Computed values

| Formula | Symmetry | Theory | Volume [Å³ per atom] | experiment |
|---|---|---|---|---|
| Rb3YP2 | Ibam | DFT (r2SCAN) | 37.8 | - |
| PtMgSi | P213 | DFT (r2SCAN) | 18.5 | - |
| Al2CuKTe4 | Ama2 | r2SCAN+rVV10 | 31.3 | - |
| HgCdO2 | C2/m | r2SCAN+D4 | 15.4 | volume = 15.04 Å³/atom (diffraction) |
| Mo3NaTe3 | P63/m | r2SCAN+rVV10 | 24.4 | - |
| LiBeF3 | Fmmm | r2SCAN+rVV10 | 13.3 | - |
| niobium dioxide chloride | P21/m | HSE06+D3 | 17.9 | - |
| TaSn2AlO8 | P2 | DFT (r2SCAN) | 11.0 | - |
| IrThSb | P63mc | DFT (r2SCAN) | 24.1 | - |
| SbAs3S6 | Pc | r2SCAN+rVV10 | 25.6 | - |
| Pd2SrH3 | Immm | DFT (PBEsol) | 11.6 | - |
| Be2RhTi | Fm-3m | DFT (r2SCAN) | 11.3 | - |
| W2BeO7 | Pnn2 | DFT (r2SCAN) | 12.9 | - |
| T-erbium tantalate | - | DFT (r2SCAN) | 12.0 | ErTaO4 (P2/c): volume = 12.17 Å³/atom (diffraction) |
| In2ScAgBr6 | Fm-3m | DFT (r2SCAN) | 31.8 | - |
| Al2TbGe2 | P-3m1 | DFT (r2SCAN) | 20.7 | volume = 20.72 Å³/atom (diffraction) |